Computed values

With DFT-LDA, we obtain for ordered Sn0.25Ge0.75S0.25Se0.75 (Pm) (-1.5% uniaxial strain parallel to [001]) an atomic volume of 21.9 Å^3/atom.
With GGA-PBEsol, we obtain for CuNbO3 (R-3c) a calculated density of 6.224 g/cc, an avg. NN distance rNN of 1.964 Å, a lattice parameter along the a axis of 5.148 Å, a length of lattice vector c of 14.26 Å and an average Cu-site bond length (3 nearest neighbors) of 1.955 Å.
With HSE06@PBE, we obtain for CdO3Sn (C2/m) a calculated energy gap of 1.83 eV. As measured, CdO3Sn (Pnma) has a band gap of 3.0 eV (powder).
Calculations on gray Se with r²SCAN (remark: doubtful: it includes the strain energy of another functional's geometry) yield a total-energy difference E − E_C2/m of -222.2 meV atom⁻¹.
Calculations on GeSi5 (C2/m) ((100) biaxial strain, ε = +2.4%) with GGA-PBEsol yield a lattice parameter along the a axis of 14.18 Å, a b of 3.947 Å, a length of lattice vector c of 9.439 Å, a calculated density of 2.799 g/cc, an avg. NN distance rNN of 2.375 Å and a shortest bond length from Ge to its first coordination sphere of 2.415 Å.
With vdW-DF-C09, we obtain for O4ScTa (Pc) (at p = 12 GPa) an effective mass of electrons of 2.37 mₑ.
With GGA-PBE, we obtain for Hg2La (P6/mmm) ((0001) biaxial strain, ε = -1%) a calculated energy gap of 0.00 eV.
Calculations on NbNiO6Sr2 (Fm-3m) with r²SCAN yield a net magnetization of 0.10 Bohr magnetons per atom.
Calculations on a two-dimensional crystal of CrGe2Te6W with r²SCAN (remark: doubtful) yield an E_vac − E_VBM of 5.05 eV.
Calculations on CdInO4Sc (Imma) (+1.5% uniaxial strain parallel to [100]) with GGA-PBE yield a lattice parameter along the a axis of 6.570 Å, a b of 6.540 Å, a length of lattice vector c of 9.165 Å, a calculated density of 5.670 g/cc, an avg. NN distance rNN of 2.171 Å and a shortest bond length from In to its first coordination sphere of 2.206 Å.
With GGA-PBEsol, we obtain for ordered CuGa0.5Al0.5O2 (P2/m) (lattice parameters set to Cu2InAlO4 values) an avg. NN distance rNN of 1.912 Å and an average Ga-site bond length (6 nearest neighbors) of 2.061 Å.
With SevenNet-0 (machine-learned potential), we obtain for AgAl5Cu (P-6m2) an E_form of -0.05 eV/atom.
With PET-MAD-S 1.6 (machine-learned potential), we obtain for Nb6PtRh (P4/mmm) (remark: without LO-TO splitting) a highest-frequency Γ mode without LO–TO splitting of 235 1/cm.
With DFT-LDA, we obtain for CaHfH6 (C2/m) (on the lattice of SrHfH6) (remark: doubtful) a D(E) averaged from about 0.2 eV below to about 0.2 eV above EF of 0.024 states/eV per atom.
Calculations on BiSbSe3 (Pnma) (-3% uniaxial strain parallel to [010]) with HSE06@PBE yield a calculated energy gap of 1.10 eV.
Calculations on GeO7SiY2 (Cm) with SevenNet-l3i5+D3(BJ) (machine-learned potential) yield an atomic volume of 13.7 Å^3/atom.
With GGA-PBEsol, we obtain for PdPt4 (C2/m) ((001) biaxial strain, ε = +0.5%) an atomic volume of 15.0 Å^3/atom.
With GGA-PBEsol, we obtain for AlGaO3 (Cm) an atomic volume of 10.0 Å^3/atom.
With GGA-PBE, we obtain for O6TiZr2 (P-3m1) a calculated density of 5.676 g/cc, an avg. NN distance rNN of 2.129 Å, a lattice parameter along the a axis of 3.579 Å, a length of lattice vector c of 8.604 Å and an average Ti-site bond length (8 nearest neighbors) of 2.125 Å.
With PBE+D3(BJ), we obtain for AsBrCdZn (R3m) (lattice parameters set to CdZnAsI values) a minimum optical phonon frequency ω_min at the Γ point (imaginary modes negative) of -32.38 1/cm.
Calculations on ordered BiTa0.5Nb0.5O4 (Pm) (+1.5% uniaxial strain parallel to [100]) with PBE0@PBE yield a calculated energy gap of 4.19 eV.
Calculations on S2Zr (P21/c) with HSE06@PBE yield a calculated energy gap of 1.58 eV. As measured, S2Zr (phase not stated) has a band gap of 1.68 eV (single crystal, 298 K, indirect, E perpendicular to c, optical transmission).
Calculations on Sc4Al3N7 (Immm) (-2.4% biaxial strain in the (001) plane) with GGA-PBEsol yield a d_max from Al to its first coordination shell of 2.132 Å and a lattice strain perpendicular to the (001) planes of 1.119 %.
Calculations on O2PbSeTi (P4/mmm) (lattice parameters set to PbTiO2S values) with MACE-MPA-0 (machine-learned potential) yield an elastic stiffness c44 of 25.85 GPa, a Poisson's ratio (Voigt–Reuss–Hill average) of 0.310, a speed of sound (longitudinal, polycrystalline) of 5.244 km/s, a polycrystalline shear wave velocity of 2.752 km/s and a θD from the mean sound velocity of 366.4 K.